First-principles data

MgBe<sub>2</sub>N<sub>2</sub>(10-11) surface in P-3m1, 11.4 Å film / HISS / conduction band minimum below the vacuum level: 0.9 eV
NbMoSe3Te in P-3m1, As substituting for Se (site 3 of 3), 1 in 18 / HSE06 (remark: doubtful: it includes the strain energy of another functional's geometry) / ΔE<sub>sub</sub>: 1.5 eV
K<sub>2</sub>PbSSe in P2<sub>1</sub>/m / HISS / calculated electronic band gap: 1.9 eV
InB<sub>2</sub>P<sub>2</sub>As(11-20) surface in P3m1, 3.5 Å film / PET-OMAD-S (machine-learned potential) / surface energy: 0.5 J m⁻²
MnIr<sub>3</sub>Al<sub>2</sub> in P4/mmm, neutral point defect v<sub>Al</sub>, 24-atom cell, from the pure elements / LAK (remark: doubtful: it includes the strain energy of another functional's geometry) / energy of formation: 3.6 eV
Hf<sub>2</sub>Ti<sub>2</sub>BiSb(100) surface in I4mm, 5.9 Å film / r2SCAN+SOC (remark: doubtful: the cells may differ in a second way, such as a distortion that only some of them made, so their differences needn't come from the stated change) / WF: 3.9 eV
SrRu<sub>2</sub>GeAs in I4mm / HISS / N(E) within ~0.4 eV of E<sub>F</sub>: 0.315 states/eV per atom
Au<sub>5</sub>Cu in P-62m, neutral point defect v<sub>Cu</sub>, 36-atom cell / PBEsol / N(E) within ~0.4 eV of E<sub>F</sub>: 0.341 states/eV per atom
Eu<sub>2</sub>CN<sub>2</sub>Cl<sub>2</sub>(100) surface in C2/m, 14.2 Å film / PBEsol / ionization energy: 1.7 eV
Mg<sub>2</sub>Pd<sub>2</sub>In<sub>3</sub> in C2/m / r2SCAN / shortest interatomic distance: 2.678 Å
RuRh3 in P4/mmm, (110) surface, 3.8 Å film / r2SCAN / calculated electronic band gap: 0.0 eV
Mg2CdZnTe4 in Cm / MACE-MPA-0 (machine-learned potential) / bulk modulus K: 36 GPa
V<sub>3</sub>CoNi<sub>2</sub>Si<sub>3</sub>(11-20) surface in P3m1, 7.4 Å film / PBEsol / calculated electronic band gap: 0.0 eV
ordered Hf<sub>0.2</sub>Ti<sub>0.8</sub>N(110) surface in I4/mmm, 4.3 Å film / AM05 / WF: 2.1 eV
Ga<sub>2</sub>AlPAs<sub>2</sub> in Imm2, point defect Pb<sub>Ga</sub> (next to 2 As and 2 P), under -1% of biaxial strain in the (010) plane ({100} on the underlying tetragonal axes), 25% Pb / PBEsol / a: 3.921 Å / cell length b: 4.192 Å / c lattice constant: 16.57 Å / average of the 4 shortest interatomic distances from the doping site: 2.692 Å / per-atom volume change ΔV/V<sub>0</sub>: 5.195 %
Ca<sub>2</sub>Ir<sub>2</sub>Al<sub>3</sub> in C2/m, neutral point defect v<sub>Ca</sub>, 28-atom cell / r2SCAN / N(E) within ~0.4 eV of E<sub>F</sub>: 0.453 states/eV per atom
thortveitite-type Mn2P2O7 in C2/m, Bi substituting for Mn, 1 in 8 / r2SCAN (remark: not the ground state) / a: 6.751 Å / cell length b: 8.720 Å / c lattice constant: 4.527 Å / average of the 6 shortest interatomic distances from the doping site: 2.536 Å / per-atom volume change ΔV/V<sub>0</sub>: 3.163 %
Sc<sub>3</sub>InAl<sub>3</sub>N<sub>7</sub> in Cm, neutral point defect v<sub>N</sub> (site 1 of 7), 42-atom cell, from the pure elements / r2SCAN+D3(BJ) / energy of formation: 4.0 eV
ordered InAs<sub>0.8</sub>Sb<sub>0.2</sub>(100) surface in Imm2, 6.6 Å film / HSE06 / calculated electronic band gap: 0.9 eV
MgCdHg4S6 in Cm / LAK / orientationally averaged effective hole mass (harmonic average): 0.334 m₀
α-PbO2-type SnO<sub>2</sub> / DD-r2SCANH / calculated largest spacing between adjacent energy levels near the Fermi level: 4.226 eV / calculated E<sub>gap</sub> (HOMO-LUMO): 4.226 eV; vs experimental value: SnO2 (Pbcn): band gap = 3.74 eV (film, optical transmission)
AuCu<sub>5</sub>Ga<sub>2</sub> in I4/mmm, neutral point defect Au<sub>Ga</sub>, 32-atom cell / r2SCAN / N(E) within ~0.4 eV of E<sub>F</sub>: 0.290 states/eV per atom
CdSnTe<sub>2</sub> in P4/mmm / MACE-MPA-0 (machine-learned potential) / Θ<sub>D</sub> (elastic): 182.6 K
KBiSeTe in R3m, (11-20) surface, 6.6 Å film / HSE06 / average nearest-neighbour interatomic distance: 2.892 Å / film thickness t from the outermost nuclear positions: 4.937 Å / shortest interatomic distance: 2.562 Å
MoOCl<sub>3</sub> in C2 / rVV10 / calculated largest spacing between adjacent energy levels near the Fermi level: 1.115 eV / calculated E<sub>gap</sub> (HOMO-LUMO): 0.392 eV
Mg<sub>3</sub>ScZr<sub>2</sub> in C2/m, neutral point defect Sc<sub>Zr</sub> (next to 5 Mg, 1 Sc and 6 Zr), 36-atom cell / MS-B86bl / N(E) within ~0.4 eV of E<sub>F</sub>: 0.909 states/eV per atom
In<sub>4</sub>Ga<sub>2</sub>AlAs<sub>7</sub> in R3m, neutral point defect Al<sub>Ga</sub> (site 1 of 2), 56-atom cell / r2SCAN / average nearest-neighbor outward relaxation at the defect site: -0.004 Å / maximum displacement of a host atom from its unrelaxed position: 0.004 Å
MoFe4Pt in F-43m / AM05 (remark: doubtful) / N(E) within ~0.4 eV of E<sub>F</sub>: 0.870 states/eV per atom / spin polarisation near the Fermi level: -9.03 % / largest local magnetic moment (spin contribution): 1.837 Bohr magnetons
Pt<sub>12</sub>CoNi<sub>2</sub> in I4/m / r2SCAN / calculated electronic band gap: 0.0 eV
CaF<sub>2</sub>(311) surface in Fm-3m, 11.4 Å film / r2SCAN / conduction band minimum below the vacuum level: 1.1 eV
AgCoF<sub>4</sub> in P2/m, point defect Ni<sub>Co</sub>, 1 in 4 / vdW-DF-cx / net spin magnetic moment per cell: 2.999 Bohr magnetons / largest local magnetic moment (spin contribution): 2.938 Bohr magnetons
Au2Ag6Sb, (010) film, about 13 Å thick (on the ordered crystal's own axes) / HSE06 / calculated electronic band gap: 0.0 eV